Calculated properties

We ran DFT (PBEsol) on Ta2O5 in Pmm2 (+2.4% biaxial strain in the (001) plane) and found that its lattice parameter a is 3.926 Å, its lattice parameter b is 7.486 Å, its c lattice constant is 6.105 Å, its density is 8.179 g/cm³, its average nearest-neighbor distance is 1.956 Å and its minimum first-shell distance around O is 1.926 Å. In experiments on unstrained Ta2O5 (phase not stated), the density is 8.2 g/cm³ (given as specific gravity).
We ran DFT (PBEsol) on wurtzite gallium mononitride in P6₃mc, #186 (under biaxial strain of +0.75% in the (0001) plane) and found that its lattice parameter a is 3.205 Å, its c lattice constant is 5.165 Å, its density is 6.051 g/cm³, its average nearest-neighbor distance is 1.954 Å, its minimum first-shell distance around Ga is 1.954 Å and its longest Ga bond length in the first coordination shell is 1.955 Å. In experiments on unstrained GaN (hexagonal, P63mc), the density is 6.1 g/cm³ (293 K). In experiments on unstrained GaN (wurtzite, P63mc), a = 3.189, c = 5.186 Å (298 K).
When Ti₆BSi₂ in P6̄2m, #189 is calculated with DFT (PBE), the lattice parameter a is 6.789 Å, the c lattice constant is 3.316 Å, the density is 4.444 g/cm³, the average nearest-neighbor distance is 2.503 Å, the minimum first-shell distance around B is 2.318 Å and the longest B bond length in the first coordination shell is 2.318 Å. In the lab, it shows a = 6.803, c = 3.337 Å (polycrystal, 295 K, X-ray diffraction).
We ran DFT-LDA on SrNbSbS6 in P312 and found that its lattice parameter a is 6.416 Å, its c lattice constant is 6.094 Å, its density is 3.781 g/cm³ and its average nearest-neighbor distance is 2.488 Å.
When Ti₂Ta₂Ru₅Al in Amm2, #38 (+2% [001] uniaxial strain) is calculated with r2SCAN meta-GGA, the lattice parameter a is 3.090 Å, the lattice parameter b is 4.339 Å, the c lattice constant is 22.25 Å, the density is 11.03 g/cm³, the average nearest-neighbor distance is 2.653 Å and the minimum first-shell distance around Ru is 2.642 Å.
We ran r²SCAN+rVV10 on Sn₂Ge₂SSe₃ in Pm, #6 (under biaxial strain of -1% in the (001) plane) and found that its lattice parameter a is 4.526 Å, its lattice parameter b is 3.874 Å, its c lattice constant is 11.22 Å, its density is 5.502 g/cm³, its average nearest-neighbor distance is 2.577 Å and its minimum first-shell distance around Se is 2.572 Å.
When PbCdSSe in Pmm2, #25 is calculated with r2SCAN meta-GGA, the lattice parameter a is 4.342 Å, the lattice parameter b is 4.560 Å, the c lattice constant is 6.487 Å, the density is 5.568 g/cm³ and the average nearest-neighbor distance is 2.669 Å.
When GeO2 in Cc (+1.5% biaxial strain in the (001) plane) is calculated with DFT (PBE), the lattice parameter a is 5.276 Å, the lattice parameter b is 9.168 Å, the c lattice constant is 8.586 Å, the density is 3.347 g/cm³, the average nearest-neighbor distance is 1.762 Å and the minimum first-shell distance around Ge is 1.757 Å. Experiment gives unstrained GeO2 (phase not stated) a density of 4.28 g/cm³.
We ran DFT (PBEsol) on C14 ScFe2 in P63/mmc (+1% biaxial strain in the (0001) plane) and found that its lattice parameter a is 4.887 Å, its c lattice constant is 7.892 Å, its density is 6.373 g/cm³, its average nearest-neighbor distance is 2.561 Å, its minimum first-shell distance around Sc is 2.833 Å and its longest Sc bond length in the first coordination shell is 2.988 Å. In experiments on unstrained ScFe2 (C14 MgZn2 type, P63/mmc), a = 4.953, c = 8.093 Å (polycrystal, X-ray diffraction).
We ran DFT (PBEsol) on Au₈O₃S in P4̄2m, #111 (under biaxial strain of +1.6% in the (001) plane) and found that its lattice parameter a is 4.857 Å, its c lattice constant is 9.496 Å, its density is 12.27 g/cm³, its average nearest-neighbor distance is 2.059 Å, its minimum first-shell distance around S is 2.223 Å and its longest S bond length in the first coordination shell is 2.223 Å.
We ran DFT (PBEsol) on Ca₃In₂As₄ in Pnnm, #58 (under biaxial strain of +1.5% in the (010) plane) and found that its lattice parameter a is 6.615 Å, its lattice parameter b is 15.89 Å, its c lattice constant is 4.391 Å, its density is 4.674 g/cm³, its average nearest-neighbor distance is 2.775 Å and its minimum first-shell distance around As is 2.665 Å. Experiment gives Ca3In2As4 (Pnnm) a = 6.595 Å (crystal structure determination, on the paper's own axes). Experiment gives unstrained Ca3In2As4 (orthorhombic) a density of 4.69 g/cm³ (calculated from X-ray cell).
We ran DFT (PBEsol) on Ge₅Si₂C in P3m1, #156 (+3% [112̄0] uniaxial strain) and found that its lattice parameter a is 3.785 Å, its c lattice constant is 12.48 Å, its density is 4.538 g/cm³, its average nearest-neighbor distance is 2.258 Å, its minimum first-shell distance around C is 2.015 Å and its longest C bond length in the first coordination shell is 2.303 Å.